First-principles data

Task: estimate the PBEsol result for HfMoN₂ [P6̄m2, No. 187].
Answer: elastic Debye temperature 612.5 K

Task: estimate the PET-OMat-S (machine-learned potential) result for Zn2NiH4 [Cmmm].
Answer: lowest optical phonon at the zone centre (negative if imaginary) -623.8 cm⁻¹

Task: estimate the r2SCAN result for B2 FeRh [Pm3̄m, No. 221] (biaxially strained by -3% in the (001) plane).
Answer: volume 13 Å³/atom
In experiments on unstrained FeRh (Pm-3m), the volume is 13.41 Å³/atom (diffraction).

Q: What does PET-OMat-S (machine-learned potential) give for PbSe [Fm3̄m, No. 225] (under an applied pressure of 4 GPa)?
A: The longitudinal speed of sound in a polycrystal is 3.272 km/s, the transverse speed of sound in a polycrystal is 1.665 km/s and the elastic Debye temperature is 183.3 K.
When PbSe (Fm-3m) at ambient pressure is measured, the Debye temperature is 138 K (200 K, calorimetric). When PbSe (NaCl type, Fm-3m) at ambient pressure is measured, the longitudinal speed of sound is 3220 m/s and the transverse speed of sound is 1760 m/s, or 1.76 km/s.